HISS+SOC run on PbClI in P4/nmm, (100) surface, 14.2 Å film finished: calculated band-gap energy = 2.85 eV
HSE06 run on Ti2WCo3AlGe2 in No. 6 finished: calculated band-gap energy = 0.00 eV
PBEsol run on ZrAgAl in I4mm, (100) surface, 10.6 Å film finished: calculated band-gap energy = 0.00 eV
HSE06 run on BaFeN3(010) in No. 12, t_film = 8.9 Å finished: calculated band-gap energy = 0.00 eV
HSE06 run on VPd6CuAu in Cm finished: calculated band-gap energy = 0.00 eV
r²SCAN run on TiNbNi in No. 46 finished: calculated band-gap energy = 0.00 eV
r²SCAN run on Ru2Ni3Cu2 in No. 160 finished: calculated band-gap energy = 0.00 eV
r²SCAN+SOC run on CuIn6Bi in No. 123 finished: calculated band-gap energy = 0.00 eV
SCAN run on AlB2PAs2(100) in No. 44, t_film = 3.5 Å finished: calculated band-gap energy = 1.78 eV
OFR2 run on VTeSe4 in No. 2 finished: calculated band-gap energy = 0.00 eV
HISS run on Sc2HfCu, (110)-oriented slab, thickness t ≈ 9 Å (ordered-cell indices), Mn substitution at the outermost Cu sites finished: calculated band-gap energy = 0.00 eV
HSE06 run on CoAg3Cu2(100) in No. 12, t_film = 8.2 Å finished: calculated band-gap energy = 0.00 eV
HISS run on Fe2Pt2Ni5, (100)-oriented slab, thickness t ≈ 12 Å (ordered-cell indices), Co substitution at the outermost Ni sites finished: calculated band-gap energy = 0.00 eV
HSE06 run on Ti6WIr5 in Cmmm, (010) surface, 6.4 Å film finished: calculated band-gap energy = 0.00 eV
HSE12 run on Sr2TeBr2(11-20) in No. 164, t_film = 7.1 Å finished: calculated band-gap energy = 3.31 eV
PBEsol+DMFT run on arsenopyrite-type RhP2(100), t_film = 5.3 Å finished: calculated band-gap energy = 0.00 eV [measured: bulk RhP2 (P21/c): optical gap 1.0 eV (powder, 298 K, approximate, diffuse reflectance)]
HSE06 run on BaSr2In3, (101) film, about 8 Å thick ({310} on the underlying cubic axes) finished: calculated band-gap energy = 0.00 eV
PBEsol+DMFT run on CaNiGe in No. 129 finished: calculated band-gap energy = 0.00 eV
HSE12 run on BaMgPb in No. 129 finished: calculated band-gap energy = 0.00 eV
WC run on BaLaCuS3 in No. 63 finished: calculated band-gap energy = 1.27 eV
HSEsol run on Mn2Ga2Si, (0001)-oriented slab, thickness: approx. 10 Å, indexing: ordered cell finished: calculated band-gap energy = 0.00 eV
PBEsol+DMFT run on LiNbSe3 in No. 148 finished: calculated band-gap energy = 0.77 eV
r²SCAN run on CaSn2Se3(010) in No. 12, t_film = 19.0 Å finished: calculated band-gap energy = 0.56 eV
LDA run on δ-TiH2(111), t_film = 15.2 Å finished: calculated band-gap energy = 0.00 eV [measured: bulk TiH2 (Fm-3m): band gap 0 eV (metallic, no gap)]
HSE06 run on Mg2Pb3S3Se2(11-20) in No. 166, t_film = 6.0 Å finished: calculated band-gap energy = 0.82 eV
GW (G₀W₀@r²SCAN) run on Hf2ZrSnO8 in No. 111 finished: calculated band-gap energy = 5.75 eV
r²SCAN run on SrPtWO6(11-20) in No. 149, t_film = 7.9 Å (remark: doubtful: a missing or small moment may come from starting with too little spin, or none) finished: calculated band-gap energy = 0.19 eV
HSE06 run on Ag3Cu7 in No. 123 finished: calculated band-gap energy = 0.00 eV
HSE06 run on Cs2CaZn2SeS3 in No. 8 finished: calculated band-gap energy = 3.44 eV
r²SCAN run on Pd5Zn6(110) in No. 12, t_film = 10.5 Å finished: calculated band-gap energy = 0.00 eV
HSE06 run on Hg2SeTe(100) in No. 31, t_film = 6.7 Å finished: calculated band-gap energy = 1.38 eV
PBEsol run on BaV2O6(010) in No. 12, t_film = 5.6 Å finished: calculated band-gap energy = 3.12 eV